Simulation summary

CHf2 (#164), in the unit cell of Nb2C; DFT (r2SCAN); mean density of states in a window of roughly ±0.2 eV centred on EF: 0.472 states/eV per atom; Fermi-surface average of vF: 3.842 10⁵ m/s
C6H4S4 (#14), pressure: 4.5 GPa; r²SCAN+D3(BJ); maximum first-shell S–neighbour separation r_max: 1.741 Å; relative change in volume ΔV/V0: -16.86 %
Pd2B (Pnnm), -2.4% uniaxial strain along [010]; DFT (r2SCAN); lattice constant a: 4.803 Å; unit-cell parameter b: 5.010 Å; c-axis lattice parameter: 3.170 Å; density: 9.739 g cm⁻³; mean nearest-neighbour distance: 2.115 Å; shortest B–neighbor distance in the first coordination shell: 2.115 Å [measured: Pd2B (Pnnm): a = 4.692, b = 5.127, c = 3.11 Å (diffraction, on the paper's own axes); unstrained Pd2B (orthorhombic, Pnnm): density = 9.93 g/cm³ (theoretical density)]
CdS4Sn4Te (#87); SG4; mean density of states in a window of roughly ±0.2 eV centred on EF: 0.066 states/eV per atom